Simulation summary

r²SCAN0 run on wurtzite MgTe (P63mc) finished: calculated minimum vertical gap between the valence and conduction bands = 4.39 eV [measured: band gap = 3.49 eV (β, wurtzite, direct)]
B3LYP run on smithsonite (zinc carbonate) (R-3c, no. 167) finished: calculated minimum vertical gap between the valence and conduction bands = 6.93 eV
G0W0@HSE06 run on barium manganite (P6_3mc, no. 186), geometry optimized at the r²SCAN+U level finished: calculated minimum vertical gap between the valence and conduction bands = 4.63 eV
r²SCANh run on wurtzite-derived beryllium silicon nitride finished: calculated minimum vertical gap between the valence and conduction bands = 6.71 eV
HISS run on CoP3 (Im-3), on the r2SCAN structure finished: calculated minimum vertical gap between the valence and conduction bands = 0.92 eV
CAM-B3LYP run on NaInTe2O6 (Pbca, no. 61), at the r²SCAN equilibrium geometry finished: calculated minimum vertical gap between the valence and conduction bands = 7.37 eV
PBE0 run on Fe2BaSe3 (Pnma, no. 62) finished: calculated minimum vertical gap between the valence and conduction bands = 2.72 eV [measured: band gap = 0.25 eV (single crystal, 300 K, optical conductivity onset from reflectivity)]
rev-vdW-DF2 run on rock-salt calcium sulfide finished: calculated minimum vertical gap between the valence and conduction bands = 3.10 eV [measured: smallest direct gap = 5.3 eV]
QSGW with the vertex run on scheelite strontium tungstate, at the r²SCAN equilibrium geometry finished: calculated minimum vertical gap between the valence and conduction bands = 7.77 eV
r²SCANh run on Fe2B2O5 (P-1) finished: calculated minimum vertical gap between the valence and conduction bands = 2.47 eV [measured: band gap = 3.6 eV (absorption edge from diffuse reflectance)]
DFT (r2SCAN) run on cubic potassium niobate finished: calculated minimum vertical gap between the valence and conduction bands = 2.63 eV
HSE06, corrected for spin-orbit coupling run on osmium diantimonide (Pnnm, no. 58) finished: calculated minimum vertical gap between the valence and conduction bands = 1.42 eV